First-principles data

Formula; Symmetry; Functional; Cell volume per atom [A^3/atom]; observed
Br2 Cl2 Ti1; C2; r2SCAN+D3(BJ); 27.0; -
WCuAl4; Cmme; GGA-PBEsol; 16.4; -
Li3 Se2 Te1 Tl1; P4/mmm; GGA-PBE; 27.0; -
Hf3Zr3N4; Cm; GGA-PBEsol; 13.9; -
Nb1 O10 Ta2 V1; Pm; GGA-PBE; 17.0; -
ordered ZnTe₀.₂₅S₀.₅Se₀.₂₅; Pm; LDA; 21.2; -
alpha-Ti₃O₅; -; LDA; 11.0; volume 10.77 Å³/atom (diffraction)
ordered GeTe₀.₂₅S₀.₇₅; Pm3̄m; PET-MAD-S 1.6 (machine-learned potential); 21.9; -